crystal; symmetry; case; experimental value; theory; remark; result
Pb3Sb8; R-3m, No. 166; -; -; r2SCAN+rVV10; -; B0 40 GPa
CuHgMn2O6; C2/m, No. 12; temperature: 300; -; HSE; without scattering by spins; "largest eigenvalue of the κl tensor at 300 K (HSE06 + BTE) 47.98 W/(m·K); average isotopically pure lattice thermal conductivity at 300 K (BTE, HSE06) 27.10 W/(m·K); lattice thermal conductivity along the a axis at 300 K from the Boltzmann transport equation with HSE06 17.60 W/(m·K); BTE-calculated LTC along the b axis at 300 K using HSE06 47.98 W/(m·K); phonon thermal conductivity along c at 300 K from Boltzmann transport calculations with the HSE06 hybrid functional 9.32 W/(m·K)"
Ca3AgSn3; Imm2, No. 44; -; -; r²SCAN; -; mean atomic volume 29.2 Å³/atom
UNbC2; R-3m, No. 166; -; -; r²SCAN; -; "maximum magnetic moment on an individual atom 1.14 μB; saturation magnetisation μ_0M_s 0.00 T; spin polarization ratio at the Fermi energy (absolute value) 0.00 %; magnetic energy difference ΔE = E_other − EFM (lowest-energy other order) -27 meV per magnetic atom"
Ag2MgSiS4; I-42m, No. 121; bands: hse06, direction: fastest, kelvin: 300, field: 100, length: 50, mass: 0.28; -; ensemble Monte Carlo (on r2SCAN's valleys corrected by HSE06, with an input set by hand); with an input chosen by hand; "average electron velocity over the first 50 nm at 100 kV/cm 1.41 10⁷ cm/s; electron mobility parallel to the electric field (Monte Carlo) 270 cm² V⁻¹ s⁻¹"
Y2ZrO5; Pnma; -; -; G0W0 with spin-orbit coupling; -; computed energy gap 5.21 eV
monoclinic dysprosium oxide; C2/m, No. 12; (2 0 -1)-oriented surface; -; r²SCAN; -; surface energy σ 0.95 J/m²
RbCu2TaSe4; Ama2, No. 40; -; -; HSE; -; computed energy gap 2.64 eV
GaAl7N8; Cm, No. 8; -; -; HSE; -; mean atomic volume 10.5 Å³/atom
Nb6GaC4; P63/mmc; -; -; r²SCAN; -; mean atomic volume 13.2 Å³/atom
calcium ferrite-type magnesium aluminate; -; -; MgAl2O4 (Fd-3m): volume 9.42 Å³/atom (diffraction); r2SCAN0; -; mean atomic volume 8.4 Å³/atom
VMo5B4; P4/m, No. 83; (1 1 1)-oriented surface; -; r²SCAN; -; surface energy σ 3.25 J/m²
GaTa4Te4Se4; F-43m; wavelength: 633, thickness: 10; -; r2SCAN+rVV10, from the optical spectrum; -; Drude plasma frequency 0.62 eV
Sc3In2Te6; C2/m; -; -; r2SCAN+rVV10; -; "D_calc 5.52 g/cm³; E_hull (compound itself excluded from the hull) 41 meV per atom; cohesion energy 4.04 eV atom⁻¹; D(EF) 0.29 per eV per atom"
La4Co; I41/amd, No. 141; -; -; r2SCAN+rVV10; -; mean atomic volume 32.2 Å³/atom
NaAg4Ga2; P42/mnm, No. 136; (3 1 0)-oriented surface; -; r²SCAN; -; surface energy σ 0.75 J/m²
SrFe2(SeO3)4; P2/m; -; -; r2SCAN+U; -; computed energy gap 2.57 eV
Sm2Dy3Ga4; P21/c; -; -; r2SCAN with the coupling to phonons; -; Sommerfeld coefficient γ (r2SCAN, SOC-corrected where applicable) 21.47 mJ/(mol K²)
Fe2Pd5; C2/c, No. 15; -; -; r²SCAN; -; mean atomic volume 14.4 Å³/atom
TaNbO4; I41/a, No. 88; -; -; HSE; -; static dielectric constant κ 23.8
Tl2SiSe3; P-1, No. 2; -; -; r2SCAN+rVV10; -; ΔHf -0.55 eV atom⁻¹
AgZn2InS4; I-42m, No. 121; -; -; an optimally tuned hybrid (PBE-based); -; "tuned fraction of short-range exact exchange 28.1 %; spread Ω of the Wannier function used in the optimal tuning 2.62 Å²"
CdI2-type silicon disulfide; -; carriers: holes, per-atom: 0.1; -; r²SCAN; the doped crystal may be unstable; "r2SCAN-calculated critical temperature for superconductivity at a hole doping level of 0.1 per atom 18.9 K; r2SCAN-based critical temperature for superconductivity in anisotropic theory under p-type doping of 0.1 holes per atom 22.5 K; e-ph coupling parameter for 0.1 doped holes per atom using the r²SCAN functional 1.07; logarithmic average frequency of the Eliashberg function α²F(ω) from r2SCAN with 0.1 doped holes per atom 18.9 meV"
MgBe2Se3; Cmc21, No. 36; (1 0 0)-oriented surface; -; r²SCAN; -; surface energy σ 0.41 J/m²
magnesium sulfite (MgSO3); R-3, No. 148; -; -; Boltzmann equation in r2SCAN; -; "fraction of the phonon thermal conductivity carried by interband tunneling at 300 K (r2SCAN BTE) 13.02 %; anisotropy factor κ_lat(max)/κ_lat(min) at T = 300 K from the BTE with the r2SCAN meta-GGA 1.29; lowest principal lattice thermal conductivity at 300 K from the phonon Boltzmann equation with r2SCAN force constants 4.00 W/(m·K); average phonon linewidth-to-frequency ratio at 300 K from the Boltzmann transport equation with r2SCAN 2.00 %; lattice thermal conductivity (κxx + κyy + κzz)/3 at 300 K in r2SCAN 4.39 W/(m·K)"
Pd5Se; C2/m, No. 12; -; -; r²SCAN; -; mean atomic volume 15.4 Å³/atom
HgS; P63mc; -; HgS (cinnabar (red), P3121): formation enthalpy -13.9 kcal/mol; r²SCAN; -; ΔHf -0.21 eV atom⁻¹
Ca2AgGa7; P-4m2, No. 115; -; -; r2SCAN, from the Fermi surface; -; average plasma frequency 4.77 eV
Mg4HgS5; C2/m, No. 12; -; -; r2SCAN+rVV10; -; "D_calc 4.04 g/cm³; cohesion energy 3.70 eV atom⁻¹"
Zr2Co2In; P4/mbm, No. 127; -; -; r2SCAN, with independent particles; -; "extinction coefficient k of the film at 365 nm 3.10; optical constant n of the film at a wavelength of 365 nm 2.38"
Sr3Ga3Ge2TaO14; P321; -; -; r²SCAN; -; mean atomic volume 13.6 Å³/atom
GaAlSb2; P-4m2, No. 115; -; -; r2SCAN+rVV10; -; ΔHf -0.22 eV atom⁻¹